At the PBEsol level, Zr2AuCd [P4mm] (remark: without LO-TO splitting) shows a top zone-centre optical mode of 209 1/cm.

At the PBEsol level, Ni4N [Pm-3m] shows a ΔH_f of 0.04 eV atom⁻¹.

According to PET-OMat-S (machine-learned potential), Hf3TaO [Pm-3m, cubic] (+4.5% uniaxial strain along [110]) (remark: without LO-TO splitting) has a top zone-centre optical mode of 507 1/cm.

According to r2SCAN, RbAlSiO4 [I-4, tetragonal] has a crystallographic density D_x of 2.963 g/cm3, an average distance from each atom to its closest neighbor of 1.838 Å, a lattice constant a of 5.450 Å, a length of lattice vector c of 7.717 Å and a mean Rb-site bond distance (CN = 4) of 3.048 Å. In the lab, RbAlSiO4 (Pna21) shows a density of 3.14 g/cm³.

At the HSE06 level, Ni2GaAl [Fm-3m, cubic] shows a density of states N(E) averaged over approximately E_F ± 0.2 eV of 0.295 states/eV per atom and a mean Fermi velocity ⟨v_F⟩ of 10.29 10⁵ m/s.

At the HSE06 level, Rb2VCl3F [Immm, orthorhombic] (remark: not the ground state) shows a ΔH_f of -2.27 eV atom⁻¹.

According to PBEsol+D3(BJ), PbZn4Se5 [Imm2, orthorhombic] has an electron band mass of 0.68 m₀.

At the HSE06 level, La2BiO2 [I4/mmm] shows a cell volume per atom of 23.6 Å³ per atom.

At the WC level, CaMgZnAl [F-43m] (at 1.5 GPa) shows a lowest optical phonon frequency at Γ (imaginary shown as negative) of 141.6 1/cm.

At the r2SCAN level, Na2SrPbI6 [R3, rhombohedral] shows a lowest optical phonon frequency at Γ (imaginary shown as negative) of 33.63 1/cm, an orientationally averaged electronic relative permittivity ε_r,∞ of 3.807, a long-wavelength index of refraction (isotropic average) of 1.951 and a Δn (n_e − n_o) of 0.004.

At the PET-MAD-S 1.6 (machine-learned potential) level, CaPdAl [P4/nmm] shows a cell volume per atom of 21.6 Å³ per atom.

According to r2SCAN, caesium hexachlorogermanate (Cs2GeCl6) [Fm-3m, cubic] has a crystallographic density D_x of 3.309 g/cm3, an average distance from each atom to its closest neighbor of 2.617 Å, a lattice constant a of 10.34 Å and a mean nearest-neighbour (NN) distance of cesium for a coordination number of 12 of 3.666 Å. Experimentally, it has a density of 3.45 g/cm³ ((NH4)2PtCl6 type, single crystal) and a = 10.21 Å (I1_1).

At the r2SCAN level, Ca4Ir2PdPtZn2 [Cm, monoclinic] shows a crystallographic density D_x of 7.903 g/cm3, an average distance from each atom to its closest neighbor of 2.729 Å, a lattice constant a of 7.041 Å, a cell length b of 8.693 Å, a length of lattice vector c of 7.046 Å and an angle between the a and c axes of the conventional cell of 107.8 deg.

According to r2SCAN, WMoO6 [R3m, rhombohedral] (at 2 GPa) (remark: without LO-TO splitting) has a top zone-centre optical mode of 1074 1/cm.

At the optB88-vdW level, zinc monosulfide (ZnS) [P6_3mc, hexagonal] shows a theoretical bandgap of 2.05 eV. Measurements on ZnS (sphalerite, F-43m) find a band gap of 3.8 eV (p-type).

According to PBEsol, Ta2Nb2Pt [Cm, monoclinic] (+2.4% uniaxial strain along [010]) (remark: without LO-TO splitting) has a top zone-centre optical mode of 239 1/cm.

At the WC level, HfPd [Cmcm, orthorhombic] shows a theoretical bandgap of 0.00 eV.

At the SevenNet-l3i5 (machine-learned potential) level, AlBPSb [P3m1, trigonal] (remark: without LO-TO splitting) shows a top zone-centre optical mode of 616 1/cm.

According to HSE06, Cs4H4SeS3 [Cm] has a theoretical bandgap of 4.05 eV.

According to PBEsol, HgTlBiSnBr4 [Cm, monoclinic] (remark: doubtful: it relaxed to a cell whose proportions differ from the given one's by over 8%) has a cell volume per atom of 35.1 Å³ per atom.

At the HSE06 level, MgHgTeSe [Cm, monoclinic] shows a cell volume per atom of 30.9 Å³ per atom.

According to HSE06, Sr4Au4As3P [Imm2, orthorhombic] has a maximum first-shell As–neighbour separation r_max of 2.507 Å.

At the TM level, Cu2HgBr2I2 [P1, triclinic] shows a theoretical direct band gap of 0.635 eV.

According to MACE-MPA-0 (machine-learned potential), FeNiSi2 [P4/mmm, tetragonal] has a cell volume per atom of 10.6 Å³ per atom.

At the HSE06 level, V4SiC2S [P-6m2, hexagonal] shows a density of states N(E) averaged over approximately E_F ± 0.2 eV of 0.330 states/eV per atom.

At the PET-OMAD-S (machine-learned potential) level, HfTiN2S [I4mm] shows a cell volume per atom of 18.0 Å³ per atom.

According to PBEsol, K2NbRuO6 [P4/mmm, tetragonal] (remark: doubtful) has a Hill-averaged shear modulus G_H of 118.0 GPa, a polycrystalline Young's modulus (Hill) of 293.4 GPa, a Voigt-Reuss-Hill Poisson ratio ν_VRH of 0.244, a speed of sound (longitudinal, polycrystalline) of 8.277 km s⁻¹, a v_t (polycrystal) of 4.818 km s⁻¹ and a θ_D from the mean sound velocity of 694.5 K.

According to r2SCAN, VRuNiAu [Pmmm, orthorhombic] (remark: doubtful) has a ΔH_f of -0.06 eV atom⁻¹.

At the PET-OMAD-S (machine-learned potential) level, GaAl3PAs3 [Cm, monoclinic] (-0.5% biaxial strain in the (010) plane) shows a cell volume per atom of 22.1 Å³ per atom.

According to PBEsol, HfRh2Zn [Fm-3m, cubic] (remark: without LO-TO splitting) has a top zone-centre optical mode of 191 1/cm.

According to M11-L, Ra2ZnSO6 [Fm-3m, cubic] has a density of states N(E) averaged over approximately E_F ± 0.2 eV of 0.370 states/eV per atom.

At the MACE-MPA-0 (machine-learned potential) level, titanium(IV) oxide-II (-0.5% biaxial strain in the (001) plane) shows a cell volume per atom of 10.5 Å³ per atom. In experiments on unstrained TiO2 (P42/mnm), the volume is 10.39 Å³/atom (diffraction).